Simulation summary

Crystal & Symmetry & Case & Theory & Remark & Result & experiment \\
\hline
Ag3Pt2Sr & P6/mmm & - & SevenNet-l3i5 (machine-learned potential) & - & bulk elastic modulus 86 GPa & - \\
ScZrAl & P4/nmm & - & HISS & - & average volume per atom 21.1 Å³ per atom & - \\
Pt4Nb & I4/m & - & SevenNet-l3i5 (machine-learned potential) & - & c44 73.24 GPa; Poisson's ratio from the Hill-averaged bulk and shear moduli 0.387; polycrystalline P-wave velocity 4.253 km/s; polycrystalline transverse sound velocity 1.824 km/s; θ_D^el 243.8 K & - \\
TiRh7 & Fm-3m & - & vdW-DF3-opt1 & - & bulk elastic modulus 272 GPa & - \\
Zn5Cd2BeS8 & R3m & - & DFT (PBEsol) & - & bulk elastic modulus 74 GPa & - \\
Ta2Mo2Se5Te3 & P3m1 & - & HSE06 hybrid DFT & - & mean density of states in a window of roughly ±0.4 eV centred on E_F 0.157 states/eV per atom; spin polarization around the Fermi energy -9.63 %; maximum atom-resolved spin moment 0.485 μB & - \\
ZrOHI & R-3m & under 8 GPa & r2SCAN+D3(BJ) & - & lowest optical-branch frequency at the BZ center (negative for an imaginary mode) 69.81 1/cm & - \\
ZrNbS3Te & P3m1 & - & HSE06+D3(BJ) & - & c33 70.08 GPa; c44 22.70 GPa; Poisson's ratio from the Hill-averaged bulk and shear moduli 0.201 & - \\
Ga2PdPtSr & I-4m2 & - & DFT (PBEsol) & - & Drude plasma energy ħω_p averaged over directions 4.348 eV; intraband plasma frequency ω_p (E ∥ ab) 4.184 eV; Drude plasma energy ħω_p along the c axis 4.659 eV; directionally averaged resistivity–mean free path product 14.89 10⁻¹⁶ Ω m²; ρλ perpendicular to the c-axis 13.57 10⁻¹⁶ Ω m²; ρ × λ parallel to the c axis 18.50 10⁻¹⁶ Ω m² & - \\
Y2Zn2Te & P-6m2 & - & DFT-LDA & - & mean density of states in a window of roughly ±0.2 eV centred on E_F 0.591 states/eV per atom & - \\
AgAu & I4_1/amd & - & r2SCAN meta-GGA & - & average volume per atom 17.4 Å³ per atom & - \\
B2PAs & P-4m2 & -3.6% uniaxial strain along [100], other dimensions held & DFT-LDA & - & computed VBM–CBM gap 0.58 eV & - \\
WTa2V3C6 & P4mm & - & PBEsol+DMFT & - & largest persistent d-electron local moment in the paramagnet 0.214 μB; largest instantaneous d-electron local moment 1.784 μB; effective mass enhancement 1.193 & - \\
Hf2SSeTe2 & Imm2 & - & DFT (PBEsol) & - & density 7.312 g/cc; average nearest-neighbor distance ⟨d_NN⟩ 2.637 Å; lattice parameter a 3.659 Å; b-axis length 12.03 Å; c 7.460 Å; mean bond length between the Hf site and its 7 nearest neighbours 2.781 Å & - \\
ZnMgSi & F-43m & - & r2SCAN+rVV10 & - & average volume per atom 17.4 Å³ per atom & - \\
CaTe2 & I4/mcm & - & DFT (PBEsol) & - & mean density of states in a window of roughly ±0.2 eV centred on E_F 0.195 states/eV per atom; Hill shear modulus 23.28 GPa; Hill Young's modulus E_H 58.75 GPa; c11 70.68 GPa; c12 50.44 GPa; c13 19.89 GPa & - \\
NbLaS4 & I4_1/a & - & r2SCAN meta-GGA & - & mean clamped-ion dielectric constant 7.609; static refractive index n(0) averaged over directions 2.758 & - \\
TaSe2H & R3m & with the lattice vectors of TaS2H & r2SCAN+D3(BJ) & - & average nearest-neighbor distance ⟨d_NN⟩ 2.257 Å; mean bond length between the Se site and its 6 nearest neighbours 2.600 Å & - \\
Sr2AuSb & P4/mmm & - & PET-OMat-S (machine-learned potential) & - & bulk elastic modulus 36 GPa & - \\
fct iron platinum & - & - & SevenNet-0 (machine-learned potential) & without LO-TO splitting & ω_max(Γ) 139 1/cm & - \\
hexagonal zinc telluride & P6_3mc & - & DFT (PBEsol) & - & average volume per atom 27.9 Å³ per atom & volume = 27.59 Å³/atom (diffraction) \\
CV2 & P-3m1 & +1.8% shear deformation between [0001] and [1-100] & r2SCAN meta-GGA & - & average nearest-neighbor distance ⟨d_NN⟩ 2.017 Å; distance from carbon to the closest atom in its first coordination shell 2.017 Å; distance from C to its farthest first-shell neighbor 2.018 Å & - \\
HgTe & F-43m & at 1 GPa & DFT (PBEsol) & - & polycrystalline P-wave velocity 2.853 km/s; polycrystalline transverse sound velocity 1.314 km/s; θ_D^el 136.3 K & HgTe (F-43m) at ambient pressure: longitudinal speed of sound = 2.76 km/s (298 K); HgTe (zinc blende, F-43m) at ambient pressure: Debye temperature = 142 K (from elastic constants) \\
dimanganese nitride & P6_3/mmc & (0001) in-plane biaxial strain of +3.6% & OFR2 & - & computed VBM–CBM gap 0.00 eV & - \\